DFT results

| Compound | Space group | Case | Method | Remark | Result | measured |
|---|---|---|---|---|---|---|
| C12H10Cl2HgN2O4 | #2 | - | SevenNet-0+D3(BJ) (machine-learned potential) | doubtful: it relaxed to a cell whose proportions differ from the given one's by over 8% | average volume per atom 11.6 Å^3/atom | volume = 11.63 Å³/atom (298 K, diffraction) |
| Sr4Pt3P | #25 | - | HSE06 | - | theoretical band gap 0.00 eV | - |
| Pb3SnSe4 | #65 | - | r²SCAN | - | average volume per atom 29.0 Å^3/atom | - |
| MnPtNi4 | Cmmm | - | PBEsol | - | lowest ω_opt(Γ) (< 0 if imaginary) 144.1 cm^-1 | - |
| CrOsCo4Al2 | #166 | - | HSE06 | - | total magnetic moment per atom 1.00 Bohr magnetons per atom | - |
| Ag | Fm-3m | +0.75% biaxial strain in the (110) plane | LDA | - | theoretical band gap 0.00 eV | unstrained Ag (Fm-3m): band gap = 0 eV (a metal, no gap) |
| CH4N2Se | #26 | - | EV93 | - | average electron effective mass 2.60 m_e | - |
| LaOs2Hg2C | P4/mmm | - | HSE06 | - | average volume per atom 18.1 Å^3/atom | - |
| AuCl3 | P21/c | - | rev-vdW-DF2 | - | direction-averaged hole mass m_h (harmonic mean) 1.830 m_e | - |
| Rb3CrTe4 | #217 | (001) biaxial strain, ε_∥ = -1.5%, ε_⊥ = 0 | PBEsol | - | total magnetic moment per atom 0.12 Bohr magnetons per atom | - |
| Cu2CdGeTe4 | I-42m | -1.2% biaxial strain in the (001) plane | B3LYP | - | theoretical band gap 0.93 eV | - |
| In7P2As4Sb | #160 | under an applied pressure of 6 GPa | N12 | - | theoretical band gap 0.00 eV | - |
| Ru4RhNi | #156 | - | LDA | - | theoretical band gap 0.00 eV | - |
| Fe3CoMnNi | #99 | under biaxial strain of +1.6% in the (001) plane | optB86b-vdW | - | density of electronic states g(E) within roughly 0.2 eV on either side of the Fermi level 1.381 states/eV per atom; spin polarization near the Fermi level -23.28 %; highest spin magnetic moment among all atomic sites 2.683 μB | - |
| Tl2AgSb | #38 | - | HSE06 | - | density of electronic states g(E) within roughly 0.2 eV on either side of the Fermi level 0.247 states/eV per atom; avg. Fermi velocity v_F 8.930 10⁵ m/s | - |
| Hf2ZrVN4 | #47 | under an applied pressure of 12 GPa | PBEsol | - | average volume per atom 10.4 Å^3/atom | - |